Simulation summary

antifluorite Li2O / BLYP (remark: without LO-TO splitting) / highest phonon wavenumber at q = 0 (without LO–TO splitting): 512 cm^-1; vs experimental value: highest zone-centre phonon 520 cm⁻¹ (antifluorite, powder, Raman spectroscopy)
ordered In0.75Al0.25N (No. 6) / DFT-PBEsol (remark: without LO-TO splitting) / highest phonon wavenumber at q = 0 (without LO–TO splitting): 660 cm^-1
CdInIrRh (No. 216) / DFT-r2SCAN (remark: without LO-TO splitting) / highest phonon wavenumber at q = 0 (without LO–TO splitting): 184 cm^-1
KSbSe2 (No. 166) / DFT-PBEsol (remark: without LO-TO splitting) / highest phonon wavenumber at q = 0 (without LO–TO splitting): 182 cm^-1
CMgMoNi2 (No. 123) / DFT-r2SCAN (remark: without LO-TO splitting) / highest phonon wavenumber at q = 0 (without LO–TO splitting): 554 cm^-1
InGa4P2Bi3 (I-4m2) / DFT-r2SCAN (remark: without LO-TO splitting) / highest phonon wavenumber at q = 0 (without LO–TO splitting): 304 cm^-1
CuGeHf (No. 186), cell parameters taken from HfCuSn / PET-OMat-S (machine-learned potential) (remark: without LO-TO splitting) / highest phonon wavenumber at q = 0 (without LO–TO splitting): 160 cm^-1
Ag2MgSSe3Si (No. 8) / DFT-PBEsol (remark: without LO-TO splitting) / highest phonon wavenumber at q = 0 (without LO–TO splitting): 462 cm^-1
SiC (C2/m) / DFT-r2SCAN (remark: without LO-TO splitting) / highest phonon wavenumber at q = 0 (without LO–TO splitting): 942 cm^-1; vs experimental value: SiC (3C (zinc blende), F-43m): highest zone-centre phonon 797.5 cm⁻¹ (292 K, FTIR reflectance)
InHBrI (R3m), on the lattice of YHBrI / DFT (LDA) (remark: without LO-TO splitting) / highest phonon wavenumber at q = 0 (without LO–TO splitting): 777 cm^-1
Hf2Ti2O (P4/mmm), +1% uniaxial strain along [110] / PET-OMAD-S (machine-learned potential) (remark: without LO-TO splitting) / highest phonon wavenumber at q = 0 (without LO–TO splitting): 488 cm^-1
C5Si3Ta2 (No. 156) / MACE-MPA-0 (machine-learned potential) (remark: without LO-TO splitting) / highest phonon wavenumber at q = 0 (without LO–TO splitting): 743 cm^-1
F8MgY2 (No. 12), +3% strain along the [010] axis, no transverse cell relaxation / DFT-PBEsol (remark: without LO-TO splitting) / highest phonon wavenumber at q = 0 (without LO–TO splitting): 600 cm^-1
GaS4Zr2 (No. 10) / DFT-PBEsol (remark: without LO-TO splitting) / highest phonon wavenumber at q = 0 (without LO–TO splitting): 341 cm^-1
F4GeIn2 (No. 139) / rVV10 (remark: without LO-TO splitting) / highest phonon wavenumber at q = 0 (without LO–TO splitting): 343 cm^-1
Mg4Zn4S5Se3 (P3m1) / PET-MAD-S 1.6 (machine-learned potential) (remark: without LO-TO splitting) / highest phonon wavenumber at q = 0 (without LO–TO splitting): 400 cm^-1